1. PtBi2 intermetallic [Pbca]: r²SCAN+rVV10 platinum electric field gradient (Vzz) -2.34 ×10²¹ V/m², (Vxx − Vyy)/Vzz at the Pt site 0.95
2. SrCu2O3 [Cmmm]: r²SCAN shifted to the HSE06 gap νd 9.2
3. Sm5Ir2 intermetallic [C2/c], iridium-193 Mössbauer spectra: r²SCAN Ir Mössbauer ΔEQ 3.60 mm/s, iridium electric field gradient (Vzz) 22.0 ×10²¹ V/m², (Vxx − Vyy)/Vzz at the Ir site 0.61
4. ordered Na0.8Li0.2Bi [P4/mmm]: r²SCAN+rVV10 visible light transmission (VLT) through a 10 nm film 51 %
5. P42/mnm FeGa3(001) on Imma SiB3(100): r²SCAN+rVV10 with HSE06 band edges valence-band offset (FeGa3 minus SiB3) 0.73 eV, conduction-band offset (FeGa3 minus SiB3) -0.52 eV
6. yttrium gold sulfide (YAuS2) [P63/mmc]: r²SCAN+rVV10 gold electric field gradient (Vzz) -48.5 ×10²¹ V/m², (Vxx − Vyy)/Vzz at the Au site 0.00, Au quadrupolar coupling constant CQ (absolute value) 641 MHz, highest NQR transition frequency for Au 321 MHz
7. lutetium oxide (Lu2O3) [R-3c], mobile holes (h⁺): HSE06 + SOC thermopower at room temperature for a doping level of 1e+18 cm⁻³ 818 uV/K, thermopower at room temperature for a doping level of 1e+19 cm⁻³ 620 uV/K, thermopower at room temperature for a doping level of 1e+20 cm⁻³ 422 uV/K, thermopower at room temperature for a doping level of 1e+21 cm⁻³ 231 uV/K
8. La7Pt2Ag [P4/mbm]: r²SCAN platinum electric field gradient (Vzz) 29.5 ×10²¹ V/m², (Vxx − Vyy)/Vzz at the Pt site 0.28, (Vxx − Vyy)/Vzz at the Ag site 0.47
9. potassium manganese fluoride (KMnF3) [Imma]: r²SCAN + SOC orbital moment μL of Mn for spins parallel to the c axis 0.002 μ_B, local orbital moment on Mn for spin quantisation along the a axis 0.002 μ_B
10. calcium iridium boride (CaIrB) [Cmce], iridium-193 Mössbauer spectra: r²SCAN Ir Mössbauer ΔEQ -9.03 mm/s, iridium electric field gradient (Vzz) -58.0 ×10²¹ V/m², (Vxx − Vyy)/Vzz at the Ir site 0.23
11. trigonal Ta2C(0001) deposited on monoclinic Ni3Sn4(100): r²SCAN+rVV10 W_sep 3.48 J/m², contact potential difference (CPD) 0.56 eV
12. ZnBa2SbP [P21/m], mobile holes (h⁺): r²SCAN + SOC (remark: The undoped crystal's own electrons and holes change the coefficient by 10 μV/K or more up to 10¹⁸ per cm³ at 600 K and up to 10¹⁹ at 900 K, and the second set's often at heavier doping and lower temperature too. Those values hang on the gap, and on giving electrons and holes the same relaxation time. r2SCAN usually makes a gap too narrow. HSE06 gives these bands a gap of 0.92 eV) thermopower at 600 K for a doping level of 1e+21 cm⁻³ 2 uV/K
13. amorphous SiO2/largely crystalline HfO2 with an oxide layer of Be: r²SCAN (remark: a learned potential made the glass) shift in threshold voltage 0.151 V
14. VMnFe4Si2 [R-3m]: r²SCAN + SOC orbital moment μL of Mn for spins parallel to the c axis 0.014 μ_B, local orbital moment on Mn for spin quantisation along the a axis 0.016 μ_B
15. Ca6Al2Sn intermetallic [Immm]: r²SCAN worst-axis resistivity scaling figure of merit ρ0 × λ 149 ×10⁻¹⁶ Ω m²
16. chromium uranium oxide (Cr2UO6) [P-31m]: r²SCAN + SOC magneto-crystalline anisotropy energy density K_MCA -0.51 MJ/m³, magnetocrystalline anisotropy (MCA) -0.16 meV per magnetic atom
17. Ba3As2O8 [R-3m], W substituting for As: r²SCAN with HSE06 band edges E_ZPL (hole capture, initial charge 0) 4.99 eV, dFC (hole capture, initial charge state 0) 1.64 eV, avg. phonon energy (h⁺ capture at q = 0) 61 meV, lower bound on the HR factor for hole capture at charge 0 27.0, classical activation energy for non-radiative capture of a hole by the defect with charge 0 1.72 eV, peak emission energy Eem for hole capture at charge 0 (if radiative) 3.35 eV
18. CrNi6Au [P4/mmm]: r²SCAN gold electric field gradient (Vzz) -1.98 ×10²¹ V/m², (Vxx − Vyy)/Vzz at the Au site 0.00
19. ScF3 [Pm-3m], Mg on Sc's site, in the growth that favours it most: r²SCAN with HSE06 band edges (remark: further charges may be stable) defect formation energy with EF halfway between the VBM and CBM -0.53 eV
20. marcasite-type RuSb2: revTPSS lattice parameter a 5.968 Å, lattice parameter b 6.679 Å, cell parameter along the c axis 3.160 Å; vs expt.: a = 5.951, b = 6.674, c = 3.179 Å (X-ray diffraction, on the paper's own axes)
21. barium aluminum telluride (BaAl2Te4) [P4/nbm], Al on the Te site, at the chemical potential limit most favorable to the defect: r²SCAN+rVV10 with HSE06 band edges (remark: further charges may be stable) defect formation energy ΔHD,q (q = +3, EF = EV) 0.71 eV, defect formation energy ΔHD,q (q = +2, EF = EV) 1.33 eV
22. Fm-3m Ni(111) on R-3m GeSb2Te4(0001): r²SCAN+rVV10 with HSE06 band edges (remark: this method failed a lab check: a barrier's change between two metals on one substrate) n-type barrier height -0.05 eV, p-type barrier height 0.18 eV
23. film of Ir(111) on NaF(001): r²SCAN+rVV10 separation between the metal and substrate slabs 3.01 Å
24. monolayer BiTeCl stacked on monolayer In2Se3-oct: HSE06 with a spin-orbit shift computed band gap of In2Se3-oct 1.504 eV, computed band gap of BiTeCl 1.337 eV